Crystal  Space group  Case  Functional  V/N [Å³/atom]  experimental value
Ga₂CS  I4̄2d, No. 122  -  PBEsol  16  -
La₂SrTe₂F₄  I4/mmm, No. 139  +1% axial strain in the [001] direction  PET-OMat-S (machine-learned potential)  22  -
Ti₃V₂Si₄  P2₁/c, No. 14  -0.75% (001) biaxial strain  PBEsol  14  -
Si₂H₁₂B₂N₂  P2₁/c, No. 14  -  r²SCAN+rVV10  9  -
Fe₃MoB₄  Pm, No. 6  -  MACE-MPA-0 (machine-learned potential)  9  -
antiperovskite Ba3SnO  Pm-3m  -  WC  31  volume 32.34 Å³/atom (diffraction)
KCaBi  P4/nmm  -  PET-OMAD-S+D3(BJ) (machine-learned potential)  37  -
ordered Hf₀.₅Zr₀.₅V₂  Cm, No. 8  -  PBEsol  16  -